Simulation summary

monoclinic dibarium trisilicate [No. 4], (001)-plane biaxial strain: +0.75%; PBEsol+D3(BJ); volume 15.1 Å³/atom; vs measured: unstrained Ba2Si3O8 (P21): volume 15.67 Å³/atom (diffraction)
1T-niobium disulfide, at 1 GPa; DFT-LDA; volume 17.5 Å³/atom
tetragonal Hf8NiPd [No. 123], -2% axial strain in the [110] direction; GGA-PBEsol; volume 19.4 Å³/atom
orthorhombic Fe3CuPtNi7 [No. 47]; HSE06 hybrid DFT; volume 11.8 Å³/atom